Within r2SCAN, Na2ZrF6 (space group P-1) is found to have an E$_{form}$ of -3.6 eV per atom.

Within r2SCAN, hexagonal Bi$_2$O$_9$Si$_3$ (space group P6$_3$/m) is found to have an E$_{form}$ of -2.4 eV per atom.

Within r2SCAN+rVV10, KCu5Te3 (space group P3m1) is found to have an E$_{form}$ of -0.2 eV per atom.

orthorhombic Ni$_2$Th$_2$CmN$_5$ (space group Immm) was studied in r2SCAN, where its E$_{form}$ equals -1.2 eV per atom.

Within r2SCAN+rVV10, fcc H$_3$Sc is found to have an E$_{form}$ of -0.5 eV per atom.

tetragonal O$_5$PTa (space group P4/n) was studied in r2SCAN, where its E$_{form}$ equals -2.8 eV per atom.

orthorhombic IrSi was studied in r2SCAN, where its E$_{form}$ equals -0.7 eV per atom. In the lab, IrSi (Pnma) shows a formation enthalpy of -127.6 kJ/mol, or -0.6612 eV/atom (powder, high-temperature mixing calorimetry).

Within r2SCAN, kotulskite (PdTe) (space group P63/mmc) is found to have an E$_{form}$ of -0.4 eV per atom. Experimentally, it has a formation enthalpy of -0.2 eV/atom (298 K).